DFT results

We ran r²SCAN+rVV10 with independent particles and HSE06's gap, at 589 nm on antimony(III,V) oxide (space group Pnna) and found that its birefringence at 589 nm (if below the direct band gap) is 0.117 and its sub-direct-gap refractive index n(589 nm) is 2.21.
When BiPSeS3 (space group P-1) is calculated with PBEsol, on the structure from r²SCAN+D4, the clamped-ion dielectric permittivity within GGA-PBEsol is 7.7.
We ran optB86b-vdW on ScTaS4 (space group P2/m) and found that its volume is 20.8 Å³/atom.
When Y5NiPb3 (space group P63/mcm) is calculated with DFT (r2SCAN), the ΔHf is -0.67 eV atom⁻¹.
We ran DFT (r2SCAN) on CaBeSi (space group P63/mmc) and found that its ΔHf is -0.40 eV atom⁻¹.
We ran DFT (r2SCAN) on Na2B2O3(OH)2 (space group C2) and found that its crystallographic density Dx is 2.29 g cm⁻³, its energy above the lowest-energy combination of other phases is 48 meV/atom and its crystal binding energy relative to isolated atoms is 5.07 eV atom⁻¹.
When HfNiSi (space group Pnma) is calculated with DFT (r2SCAN), the current spin polarization (I_maj − I_min)/(I_maj + I_min) is 0.0 %, the lowest plasma frequency ωp along any direction is 1.02 eV, the largest principal value of the plasma frequency tensor is 1.22 eV, the bulk resistivity times mean free path, ρ0λ is 116.3 10⁻¹⁶ Ω m², the ρλ figure of merit along the optimum axis is 96.0 10⁻¹⁶ Ω m² and the ρ0λ along the worst transport axis is 140.3 10⁻¹⁶ Ω m².
We ran DFT (r2SCAN) on SnF3 (space group R-3) and found that its calculated Kane energy EP of the lowest direct interband transition is 3.09 eV.
We ran r²SCAN+rVV10 on AcTe2 (space group P4/nmm) and found that its volume is 34.4 Å³/atom.
We ran hybrid DFT (HSE06) on Na2SbAsSe4 (space group P1) and found that its calculated Eg is 1.54 eV.
When manganese antimony nitride (space group P-4m2) is calculated with DFT (r2SCAN), the crystallographic density Dx is 6.70 g cm⁻³, the energy above the lowest-energy combination of other phases is 30 meV/atom, the crystal binding energy relative to isolated atoms is 3.76 eV atom⁻¹ and the electronic density of states at the Fermi level N(EF) is 0.15 per eV per atom.
When BaGe2As2 (space group P42mc) is calculated with r²SCAN+rVV10, the calculated Eg is 0.39 eV.
We ran DFT (PBEsol) on ScHfAl3C4 (space group P63mc) and found that its mean linear thermal expansion coefficient at 300 K (full QHA, PBEsol) is 7.0 ×10⁻⁶ K⁻¹ and its PBEsol thermal expansion mode cancellation ratio −α_neg/α_pos at 300 K is 0.0 %.
We ran r²SCAN+rVV10 on V10Ge3Si3 (space group Fmm2) and found that its ωp,max is 2.11 eV and its plasma frequency anisotropy ωp,max/ωp,mid is 1.2.
When BaPtP (space group P213) is calculated with r²SCAN, from the optical spectrum, the conduction-electron plasma energy is 1.69 eV.
We ran hybrid DFT (HSE06) on yttrium oxybromide (space group P4/nmm) and found that its calculated direct gap Eg^dir is 5.64 eV.
When Sr2MgTeO6 (space group R-3) is calculated with DFT (r2SCAN), the magnetic moment per atom is 0.00 μ_B/atom.
When platinum dibismuthide (space group Fm-3m) is calculated with DFT (PBEsol), the volume is 25.8 Å³/atom. Measurements on PtBi2 (Pa-3) find a volume of 25.09 Å³/atom (diffraction).
When CaSnSiS4 (space group Pnma) (gap: HSE06, wavelength: 589, thickness: 500) is calculated with r²SCAN with independent particles and HSE06's gap, at 589 nm, the sub-direct-gap refractive index n(589 nm) is 2.52 and the birefringence at 589 nm (if below the direct band gap) is 0.043.
When Tl3Sb (space group R-3c) is calculated with DFT (r2SCAN), the energy above the lowest-energy combination of other phases is 40 meV/atom and the electronic density of states at the Fermi level N(EF) is 0.47 per eV per atom.
When Sc3RuC4 (space group Immm) (wavelength: 633, thickness: 10) is calculated with DFT (r2SCAN), the lowest principal plasma energy is 1.77 eV, the 633 nm reflectivity is 48 %, the localized surface plasmon resonance quality factor −ε1/ε2 at 633 nm is 0.00, the CIE 1976 lightness (L*) is 72, the red–green coordinate a* is 4 and the CIE b* is 1.
When La2GeI2 (space group R-3m) (temperature: 300) is calculated with r²SCAN+D4, the largest principal value of the lattice thermal conductivity tensor at 300 K from r²SCAN with van der Waals interactions is 4.6 W/m-K, the lowest directional κL at 300 K (r2SCAN, phonon BTE) is 0.57 W/m-K, the maximum-to-minimum directional phonon thermal conductivity ratio at 300 K from vdW-corrected r²SCAN is 8.1, the r2SCAN-BTE orientationally averaged lattice thermal conductivity at 300 K in the isotopically pure limit is 3.28 W/m-K, the r2SCAN+vdW average phonon linewidth-to-frequency ratio at 300 K is 1.3 % and the proportion of κL due to wave-like phonon tunnelling at 300 K (Boltzmann equation, r2SCAN) is 2 %.
When Ga2IBr (space group Amm2) is calculated with G0W0 with spin-orbit coupling, the calculated Eg is 1.56 eV.
We ran rev-vdW-DF2 on NH4In2I3 (space group P3m1) and found that its volume is 22.6 Å³/atom.
When CsNbB2O6 (space group Pmn21) is calculated with at 0 K, r²SCAN, the largest clamped electro-optic coefficient is 2.24 pm/V, the clamped (n³r)_max is 13.8 pm/V and the largest clamped electro-optic figure of merit n³r/ε with ε along the field is 1.30 pm/V.
We ran hybrid DFT (HSE06) on K3HTe (space group Pm-3m) and found that its calculated direct gap Eg^dir is 4.14 eV.
We ran r²SCAN+rVV10 on Ba3SbCl3 (space group Pm-3m) and found that its volume is 41.2 Å³/atom.
We ran DFT (r2SCAN) on Ba(N3)Cl (space group P21/m) and found that its maximum zone-center phonon frequency without the nonanalytic correction is 2142 cm^-1, its wavenumber of the most intense Raman band in the 120–400 cm⁻¹ region is 201 cm^-1, its differential Raman cross-section per unit volume of the most intense peak between 120 and 400 cm⁻¹ is 275.7 10⁻⁹ per cm and steradian, its combined scattering efficiency of all Raman peaks from 120 to 400 cm⁻¹ (longitudinal optical phonons omitted) is 646.8 10⁻⁹ per cm and steradian and its area of the most intense Raman band in the 120–400 cm⁻¹ range as a percentage of the full-spectrum area is 35 %.
We ran DFT (PBEsol) on CdTaS2 (space group P63/mmc) and found that its crystallographic density Dx is 7.51 g cm⁻³ and its electronic density of states at the Fermi level N(EF) is 0.48 per eV per atom.
When Li6Ir7Al16 (space group Fm-3m) is calculated with DFT (r2SCAN), the magnetic moment per atom is 0.00 μ_B/atom.
When K2ICl3 (space group R-3m) (gap: HSE06, wavelength: 589, thickness: 500) is calculated with PBE with independent particles and HSE06's gap, the ion-clamped dielectric constant within the independent-particle approximation (IPA) is 2.81.
When BePtSe2 (space group P42/mmc) is calculated with DFT (r2SCAN), the magnetic moment per atom is 0.00 μ_B/atom.